cubic SrSn3Te4 (Pm-3m, cubic); PET-OMAD-S (machine-learned potential); Hill shear modulus 21.33 GPa; VRH Young's modulus 54.67 GPa; max. Γ phonon freq. (computed cell) 159.4 cm^-1; ΔH_mix relative to SnTe (Fm-3m) and SrTe (Fm-3m) 21.99 meV atom⁻¹; polycrystalline Poisson's ratio ν (Hill average) 0.281; polycrystalline P-wave velocity 3.392 km s⁻¹
fluorite-type LaH2 (Fm-3m, cubic), -0.5% biaxial strain in the (001) plane; DFT-PBEsol; wavenumber of the lowest-lying optical phonon at the Brillouin zone centre (negative if imaginary) 842.7 cm^-1; 300 K lattice-scattering resistivity in the basal plane 15.98 μΩ-cm; phonon resistivity ρ_ph parallel to c at room temperature 16.54 μΩ-cm; EPC constant λ 0.197; mean free path of electrons at room temperature 10.57 nm [experiment: unstrained LaH2 (Fm-3m): resistivity 30 μΩ cm (295 K)]
hexagonal LaAuGe (P63mc, hexagonal), at 0.5 GPa; DFT-PBEsol (remark: doubtful); near-Fermi-level density of states (DOS, window half-width ≈ 0.2 eV) 0.174 states/eV per atom
chalcopyrite CuInSe2; AM05; atomic volume 25.0 Å³/atom [experiment: volume 24.26 Å³/atom (diffraction)]
trigonal ZrSiC2 (P3m1, trigonal); TPSS; harmonic average of the effective mass of holes over crystal directions 0.377 mₑ
Al (Fm-3m), at 12 GPa; DFT-PBEsol; single-crystal elastic constant C44 67.04 GPa; polycrystalline Poisson's ratio ν (Hill average) 0.309; polycrystalline P-wave velocity 8.246 km s⁻¹; transverse sound velocity v_t of the polycrystalline aggregate 4.335 km s⁻¹; Debye temperature from elastic constants 592.4 K [experiment: Al (Fm-3m) at ambient pressure: Poisson's ratio 0.33 (>99.5% pure), longitudinal speed of sound 6.4 km/s (plate (bulk) velocity), transverse speed of sound 3.13 km/s (polycrystal, commercial purity foil, ultrasonic velocity); Al (fcc, Fm-3m) at ambient pressure: C44 28.2 GPa (298 K), Debye temperature 428 K]
tetragonal ordered Ga0.5Al0.5N (P-4m2, tetragonal); DFT-PBEsol; harmonic average of the effective mass of holes over crystal directions 0.533 mₑ; Hill shear modulus 112.2 GPa; VRH Young's modulus 282.4 GPa; single-crystal elastic constant C11 382.2 GPa; single-crystal elastic constant C12 51.76 GPa
wurtzite BP (P63mc, hexagonal); GW (G0W0@PBE); calculated VBM–CBM gap 1.72 eV [experiment: BP (F-43m): band gap 2.0 eV (298 K)]
CaGaGeH (P3m1); PET-OMAD-S (machine-learned potential); Hill shear modulus 33.43 GPa; VRH Young's modulus 83.13 GPa; single-crystal elastic constant C11 130.9 GPa; single-crystal elastic constant C12 46.16 GPa; single-crystal elastic constant C13 26.96 GPa; single-crystal elastic constant C33 62.77 GPa
zinc-blende InP (F-43m), -1.5% uniaxial strain along [111]; PET-MAD-S 1.6 (machine-learned potential); lattice thermal conductivity (κ_xx + κ_yy + κ_zz)/3 at room temperature 69.38 W m-1 K-1; lattice thermal conductivity perpendicular to the c axis at room temperature 70.40 W m-1 K-1; lattice thermal conductivity parallel to c (300 K) 67.33 W m-1 K-1; average lattice thermal conductivity of the isotopically pure crystal at room temperature 70.05 W m-1 K-1 [experiment: unstrained InP (F-43m): thermal conductivity 68 W/(m K) (300 K, handbook value); unstrained InP (zincblende, F-43m): thermal conductivity 68 W/(m K) (298 K), thermal conductivity 0.7 W/(cm K) (300 K)]
zinc-blende HgSe; DFT-PBEsol; Hill shear modulus 14.30 GPa; VRH Young's modulus 39.26 GPa; single-crystal elastic constant C11 61.34 GPa; single-crystal elastic constant C12 46.52 GPa; single-crystal elastic constant C44 22.15 GPa; max. Γ phonon freq. (computed cell) 166.4 cm^-1 [experiment: shear modulus 14.8 GPa (isotropic average of measured elastic constants), C11 69 GPa (0 K, 10 MHz ultrasonic pulse-echo), C12 51 GPa (single crystal), C44 22 GPa (cubic)]
tetragonal Ti2CN (P4/mmm, tetragonal); DFT-r2SCAN; ρ(300 K) 15.7 μΩ-cm
tetragonal PbHCl (P4/nmm, tetragonal); GLLB-SC; harmonic average of the effective mass of holes over crystal directions 0.482 mₑ
4H-Ag (P63/mmc); DFT-PBEsol; unit-cell parameter a 2.873 Å; c-axis lattice parameter 9.339 Å; density ρ 10.73 g cm⁻³; mean NN distance 2.864 Å; minimum distance from Ag to its nearest neighbors 2.864 Å; longest Ag–neighbour distance in the first coordination sphere 2.873 Å [experiment: a = 2.886, c = 10 Å (diffraction); Ag (Fm-3m): density 10490 kg/m³ (>99% pure)]
cubic BN (F-43m, cubic), -1% biaxial strain in the (110) plane; GLLB-SC; calculated direct gap E_g,dir 11.27 eV [experiment: BN (hexagonal (layered), P63/mmc): smallest direct gap 6.42 eV (film, 300 K, photocurrent excitation spectroscopy)]
cubic ZnO (F-43m, cubic); DFT-PBEsol; single-crystal elastic constant C44 63.01 GPa; polycrystalline Poisson's ratio ν (Hill average) 0.379; polycrystalline P-wave velocity 5.886 km s⁻¹; transverse sound velocity v_t of the polycrystalline aggregate 2.603 km s⁻¹; Debye temperature from elastic constants 384.3 K [experiment: ZnO (P63mc): longitudinal speed of sound 5.96 km/s (Voigt-Reuss-Hill average of measured elastic constants), transverse speed of sound 2.73 km/s (303 K); ZnO (wurtzite, P63mc): Debye temperature 416 K (extrapolated to 0 K); ZnO (zincite, P63mc): Poisson's ratio 0.357 (polycrystal, 298 K, 99% dense, ultrasonic interferometry)]
sulvanite-type Cu3VSe4; DFT-PBEsol (remark: without LO-TO splitting); highest phonon wavenumber at q = 0 (without LO–TO splitting) 346 cm^-1 [experiment: Cu3VSe4 (P-43m): highest zone-centre phonon 343.3 cm⁻¹ (nanostructure, Raman)]
CdZnSe2 (R3m); optB88-vdW; wavenumber of the lowest-lying optical phonon at the Brillouin zone centre (negative if imaginary) 49.70 cm^-1
GaAl2As3 (P3m1); GFN1-xTB (tight binding); atomic volume 22.4 Å³/atom
orthorhombic ordered Si0.5Ge0.25Sn0.25 (Fmm2, orthorhombic); optB86b-vdW; calculated VBM–CBM gap 0.00 eV
pyrite-type FeTe2 (Pa-3, cubic); PET-OMAD-S (machine-learned potential); incompressibility 109 GPa
α-MoB2 (P6/mmm); optB86b-vdW; near-Fermi-level density of states (DOS, window half-width ≈ 0.2 eV) 0.501 states/eV per atom; average v_F 6.315 10⁵ m/s; ħω_p (directional average) 8.201 eV; Drude plasma frequency for light polarized in the basal plane 7.890 eV; c-axis Drude plasma frequency 8.790 eV; bulk resistivity × MFP, directional mean 5.182 10⁻¹⁶ Ω m²
wurtzite CdTe (P63mc, hexagonal), at 1.5 GPa; DFT (LDA); calculated direct gap E_g,dir 0.780 eV [experiment: CdTe (P63mc): band gap 1.47 eV (film, UV-Vis absorption)]
HgF2 (Fm-3m); DFT-PBEsol (remark: without LO-TO splitting); highest phonon wavenumber at q = 0 (without LO–TO splitting) 239 cm^-1